Calculated properties

| Formula | Symmetry | System | Method | Remark | Result | experimental value |
|---|---|---|---|---|---|---|
| NbTa2Si6 | C222 | -3% biaxial strain parallel to (001) | LDA | - | calculated band gap 0.0 eV | - |
| SnSi2O6 | C2 | -1.6% biaxial strain parallel to (001) | vdW-DF-cx | - | hole mass (harmonic mean over directions) 2.946 m_e; energy relative to the unstrained cell 1.760 meV/atom; mean in-plane stress, positive in tension -1.199 GPa | - |
| PbTiSrBaO6 | Pmm2 | (001) biaxial strain, ε_∥ = +2.4%, ε_⊥ = 0 | r²SCAN | doubtful | hole mass (harmonic mean over directions) 1.300 m_e | - |
| cubic Laves phase Zn2Hf | - | - | revPBE | - | volume 17 Å³/atom | volume 16.34 Å³/atom (diffraction) |
| gallium(III) arsenide | - | - | GGA-PBE | doubtful: the gap is so narrow that the bands may be crossed or inverted | calculated band gap 0.1 eV | band gap 1.42 eV (300 K) |
| In3ScC3 | P63/mmc | - | GGA-PBE | - | density 6.403 g/cm³; mean distance to the nearest neighbour 2.291 Å; lattice constant a 3.678 Å; lattice constant c 18.83 Å; mean distance from the In site to its first shell of neighbours 2.293 Å | - |
| lutetium pyrosilicate | Fd-3m | uniaxially strained by +0.5% along [110] | GGA-PBEsol | - | volume 10 Å³/atom | unstrained Lu2Si2O7 (C2/m): volume 12.51 Å³/atom (293 K, diffraction) |
| IrCoCl6 | - | 2D slab, strained +2.25% along both in-plane axes | TPSS | - | ionization energy 6.5 eV | - |
| PdCo | P-6m2 | uniaxially strained by -1.5% along [0001] | MACE-MPA-0 (machine-learned potential) | - | volume 13 Å³/atom | - |
| TaW2MoP4 | Cm | - | GGA-PBEsol | - | volume 15 Å³/atom | - |
| SnZnCu2O4 | P-3m1 | - | GGA-PBEsol | doubtful | net moment 0.1 μB/atom | - |
| titanium ditelluride | P63/mmc | - | rev-vdW-DF2 | - | density 6.115 g/cm³; mean distance to the nearest neighbour 2.791 Å; lattice constant a 3.734 Å; lattice constant c 13.63 Å; mean distance from the Ti site to its 6 nearest neighbours 2.791 Å | TiTe2 (hexagonal, P-3m1): density 6.34 g/cm³ |
| NbW2 | I4/mmm | - | PET-OMAD-S (machine-learned potential) | - | elastic constant C44 89.86 GPa; Poisson's ratio (Hill average) 0.333; longitudinal speed of sound in a polycrystal 4.813 km/s; transverse speed of sound in a polycrystal 2.409 km/s; elastic Debye temperature 317.4 K | - |
| Ir2Co3Si10 | C2/m | - | MACE-MPA-0 (machine-learned potential) | - | bulk modulus 178 GPa | - |
| tetragonal perovskite PTO | - | -1% biaxial strain parallel to (110) | GGA-PBEsol | - | calculated band gap 1.7 eV | - |
| Pt3Nb2SSe9 | P3m1 | - | rVV10 | doubtful: it includes the strain energy of another functional's geometry | energy of formation -0.5 eV/atom | - |
| Sn3NiSb | P42/mnm | - | GGA-PBE | - | largest spin moment on one atom 0.000 μB | - |
| In3BP2As2 | Cm | - | PET-MAD-S 1.6 (machine-learned potential) | - | elastic Debye temperature 273.0 K | - |
| NiIrGe | P63/mmc | - | LDA | doubtful: it includes the strain energy of another functional's geometry | energy of formation -0.2 eV/atom | - |
| InGaS2 | R3m | on the lattice of InGaSe2 | PBE+D3(BJ) | - | mean distance to the nearest neighbour 2.495 Å; mean distance from the S site to its 3 nearest neighbours 2.495 Å | - |
| silver aluminium sulfide | P3m1 | uniaxially strained by +2% along [1-100] | r²SCAN | - | calculated smallest direct gap 2.387 eV | unstrained AgAlS2 (I-42d): band gap 3.13 eV (single crystal, room-temperature gap) |
| brownmillerite Sr2In2O5 | Ima2 | -3% uniaxial strain along [001], other dimensions held | WC | - | calculated smallest direct gap 0.930 eV | - |
| Nb2LiNaO6 | R3 | +2.4% biaxial strain parallel to (0001) | mBJ | doubtful | hole mass (harmonic mean over directions) 4.022 m_e | - |
| Hf2Si4C5 | R-3m | - | LDA | doubtful: it includes the strain energy of another functional's geometry | energy of formation -0.2 eV/atom | - |